Calculated properties

Calculations on CaAgBi (F-43m, cubic) with r2SCAN+rVV10 yield a density of 7.26 g/cm3, an energy above the lowest-energy combination of other phases of 30 meV per atom, an atomization energy per atom of 3.26 eV atom⁻¹ and an electronic density of states at the Fermi level N(E<sub>F</sub>) of 0.00 per eV per atom.
Calculations on CoAl<sub>3</sub> (C2/m, monoclinic) (treated as non-magnetic) with r2SCAN yield an E<sub>form</sub> of -0.4 eV atom⁻¹. In the lab, CoAl3 (phase not stated) shows a formation enthalpy of -36.4 kcal/mol (298 K).
With r2SCAN+U+rVV10, we obtain for Cu<sub>2</sub>CoSbO<sub>5</sub> (P-1, triclinic) a density of 6.36 g/cm3 and an electronic density of states at the Fermi level N(E<sub>F</sub>) of 0.096 per eV per atom.
With r2SCANh, we obtain for trigonal Ba2CrRuO6 (P-3m1) an energy gap at the r²SCANh level of 1.71 eV and an E<sub>g</sub>,dir − E<sub>g</sub> (r2SCANh) of 0.02 eV.
With r2SCAN+rVV10, we obtain for BaSrAg<sub>2</sub>Bi<sub>2</sub>(0 3 1) surface (Pnnm, orthorhombic) a specific surface energy of 0.7 J/m².
Calculations on Ti<sub>4</sub>B<sub>2</sub>N (P2<sub>1</sub>/m, monoclinic) with r2SCAN yield a density of 4.70 g/cm3, an energy above the lowest-energy combination of other phases of 43 meV per atom, an atomization energy per atom of 6.22 eV atom⁻¹ and an electronic density of states at the Fermi level N(E<sub>F</sub>) of 0.53 per eV per atom.
With r2SCAN, we obtain for cesium strontium bromide (CsSrBr<sub>3</sub>) (Pnma, orthorhombic) a volume per atom of 41 A^3/atom.
Calculations on HfZrSn<sub>2</sub>O<sub>6</sub> (R-3m, rhombohedral) with r2SCAN+rVV10 yield a density of 7.24 g/cm3, an energy above the lowest-energy combination of other phases of 283 meV per atom and an atomization energy per atom of 6.27 eV atom⁻¹.
Calculations on CuScCr<sub>4</sub>S<sub>8</sub> (F-43m, cubic) with r2SCAN yield a magnetization M of 0.9 μB/atom.
Calculations on TiV3N4 (Cmmm) with r2SCAN yield an E<sub>form</sub> of -1.4 eV atom⁻¹.
Calculations on Ba<sub>2</sub>(SO<sub>5</sub>)(SO<sub>3</sub>) (Pm, monoclinic) with r2SCAN yield a density of 4.02 g/cm3, an energy above the lowest-energy combination of other phases of 478 meV per atom and an atomization energy per atom of 4.67 eV atom⁻¹. Experiment gives BaSO4 (Pnma) a cohesive energy of 2929 kJ/mol (298.15 K, enthalpy of atomisation at 298 K). Experiment gives BaSO4 (barite, Pnma) a density of 4.473 g/cm³ (single crystal, 298 K).
Calculations on double perovskite bismuth iron chromium oxide with r2SCAN+U yield a density of 8.42 g/cm3 and an energy above the lowest-energy combination of other phases of 20 meV per atom.
Calculations on NaCdInBi<sub>2</sub> (P2/m, monoclinic) with r2SCAN+rVV10 yield a density of 7.19 g/cm3, an energy above the lowest-energy combination of other phases of 23 meV per atom, an atomization energy per atom of 2.23 eV atom⁻¹ and an electronic density of states at the Fermi level N(E<sub>F</sub>) of 0.08 per eV per atom.
Calculations on Ca<sub>5</sub>P<sub>8</sub> (C2/m, monoclinic) with r2SCAN yield a magnetization M of 0.0 μB/atom.
With r2SCAN, we obtain for CrIr<sub>2</sub>Ag (P4/mmm, tetragonal) a volume per atom of 15 A^3/atom.
Calculations on Pt<sub>3</sub>S<sub>2</sub> (P-3m1, trigonal) with r2SCAN+rVV10 yield a volume per atom of 18 A^3/atom.
Calculations on 1T-cobalt ditelluride with r2SCAN+D4 yield an E<sub>form</sub> of -0.2 eV atom⁻¹. Measurements on CoTe2 (Pnnm) find a formation enthalpy of -19.5 kcal/mol (measured at 603-723 K, corrected to 298 K with estimated heat capacity change, emf cell).
Calculations on GaTiO<sub>3</sub> (C2/m, monoclinic) with r2SCAN+U yield an E<sub>form</sub> of -2.7 eV atom⁻¹.
Calculations on cobalt monoxide (CoO) (P4<sub>2</sub>/mnm, tetragonal) with r2SCAN+U yield an E<sub>form</sub> of -1.2 eV atom⁻¹. Experiment gives CoO (Fm-3m) a formation enthalpy of -56.9 kcal/mol (298 K).
With r2SCAN+U, we obtain for AcCoO3 (C2/c) a max. atomic moment of 2.88 μB, a spontaneous magnetization of 0.00 T and an energy change from FM to the most stable non-FM ordering of -1 meV per magnetic atom.
Calculations on Mn<sub>3</sub>HTe<sub>2</sub>Br (P222<sub>1</sub>, orthorhombic) with HSE06 yield a HSE06 mean altermagnetic band splitting of 0.228 eV.
Calculations on RbOs(BO<sub>3</sub>)<sub>2</sub> (R-3, rhombohedral) with HSE06 yield a calculated smallest valence-to-conduction band separation at the same k-point of 2.74 eV.
Calculations on Ba<sub>4</sub>TiIr<sub>2</sub>O<sub>12</sub> (R-3m, rhombohedral) with LDA+U, by the generalised Bloch theorem yield a spin-spiral stabilisation energy relative to the most stable collinear order (generalised Bloch theorem) of 3.1 meV per magnetic atom and a spin-spiral wavelength λ (generalised Bloch theorem) of 19 Å.
Calculations on InOsO<sub>4</sub> (P-42<sub>1</sub>m, tetragonal) with r2SCAN yield a magnetization M of 0.0 μB/atom.
With r2SCAN, we obtain for higher manganese silicide Mn<sub>4</sub>Si<sub>7</sub> (treated as non-magnetic) a volume per atom of 12 A^3/atom. Experimentally, Mn4Si7 (P-4c2) has a volume of 12.16 Å³/atom (diffraction).
With r2SCAN+U+rVV10, we obtain for YFeAsO<sub>6</sub> (P-1, triclinic) a magnetization M of 0.0 μB/atom.
With r2SCAN+DMFT at 600 K with a fixed double counting, we obtain for Ti<sub>2</sub>AlC MAX phase (P6<sub>3</sub>/mmc, hexagonal) a magnetic-ion contribution to the states at the poorer edge of the DMFT gap (0 if there is no gap or a wide band sets it) of 0.00 %.
Calculations on Sr<sub>6</sub>TiRu<sub>3</sub>VO<sub>18</sub> (R3, rhombohedral) with r2SCAN yield a density of 5.65 g/cm3 and an atomization energy per atom of 5.61 eV atom⁻¹.
Calculations on Cu<sub>3</sub>RuO<sub>4</sub> (P-1, triclinic) with r2SCANh yield a max. atomic moment of 1.14 μB, a spontaneous magnetization of 0.00 T and an energy change from FM to the most stable non-FM ordering of -7 meV per magnetic atom.
Calculations on AgRuS<sub>3</sub> (Pca2<sub>1</sub>, orthorhombic) with r2SCAN+rVV10 yield a density of 6.26 g/cm3, an energy above the lowest-energy combination of other phases of 104 meV per atom, an atomization energy per atom of 4.20 eV atom⁻¹ and an electronic density of states at the Fermi level N(E<sub>F</sub>) of 0.02 per eV per atom.
With r2SCAN+DMFT at 600 K with a fixed double counting, paramagnetic, we obtain for MnCoNi<sub>2</sub>Si<sub>2</sub> (P-3m1, trigonal) (double counting: fixed, kelvin: 600) a band gap of the paramagnetic state from DMFT of 0.0 eV and a largest equal-time local moment along one axis in DMFT of 3.24 μB.
Calculations on Ni<sub>7</sub>Fe<sub>10</sub>O<sub>24</sub> (P3m1, trigonal) with r2SCAN yield an E<sub>form</sub> of -1.4 eV atom⁻¹.